Computed values

* KLaTe2 (R-3m, No. 166), +3% uniaxial strain along [1-100]: MACE-MPA-0 (machine-learned potential) strain energy 5.030 meV atom⁻¹, uniaxial stress (tension positive) 1.346 GPa
* ScNiZn2 (Fm-3m, No. 225): PBEsol (remark: without LO-TO splitting) ω_max(Γ) 288 1/cm
* MoSSe (P63mc, No. 186), +1.6% uniaxial strain along [1-100]: LDA direction-averaged hole mass mh (harmonic mean) 0.763 m0, strain energy 2.683 meV atom⁻¹, uniaxial stress (tension positive) 3.153 GPa
* epsilon-indium monoselenide: CHGNet 0.3.0+D3(BJ) (machine-learned potential) (remark: without LO-TO splitting) ω_max(Γ) 167 1/cm [measured: highest zone-centre phonon = 226 cm⁻¹ (Raman scattering)]
* nickel monosilicide (P63/mmc, No. 194), started as NiAs type: PET-OMat-S (machine-learned potential) V/N 12.8 Å³/atom [measured: NiSi (Pnma): volume = 12.09 Å³/atom (diffraction)]
* RuCoNi2 (P-6m2, No. 187): PBEsol enthalpy of formation 0.13 eV/atom
* CeOS (F-43m): PBE+D3(BJ) direction-averaged hole mass mh (harmonic mean) 1.222 m0
* Co2Nb2O7 (C2/c): PBE+U V/N 15.4 Å³/atom